DFT results

Formula, Symmetry, expt., Theory, Calculated band gap [eV]
SrGeO3, P-1, "SrGeO3 (cubic perovskite, Pm-3m): band gap 2.8 eV", HSE, 5.25